DFT results

crystal	symmetry	system	functional	result	experiment
ordered GaP₀.₂As₀.₈	R3m	-	PET-OMAD-S+D3(BJ) (machine-learned potential)	compression modulus 73 GPa	-
Cu	Fm3̄m	(110)-oriented surface, film thickness 5.0 Å	GGA-PBEsol	vacuum work function 4.59 eV	work function 4.5 eV (single crystal, (110) face, angle-resolved photoemission)
beta-Sn₃N₄	-	(0001)-oriented surface, film thickness 8.7 Å	SCAN	electron affinity 5.84 eV	-
AlYO3	P3m1	(11-20) surface, 8.3 Å film	GGA-PBEsol	⟨dNN⟩ 1.881 Å; slab thickness between the outermost nuclei 6.948 Å; shortest interatomic distance d_min 1.698 Å	-
WHf₃O₈	P1	-	GGA-PBE	density of states within about 0.4 eV of the Fermi energy 0.406 states/eV per atom	-
HfO₂	-	(001)-oriented film, film thickness ~10 Å	HSE06@PBE	calculated minimum direct band gap 5.469 eV	-
moncheite (PtTe₂)	-	(112̄0)-oriented surface, film thickness 8.1 Å	GGA-PBE	vacuum work function 4.42 eV	PtTe2 (1T, P-3m1): work function 4.65 eV (single crystal, (001) face, ultraviolet photoelectron spectroscopy)
In₂BP₂As	I4̄m2	-	GGA-PBE	density of states within about 0.4 eV of the Fermi energy 0.092 states/eV per atom	-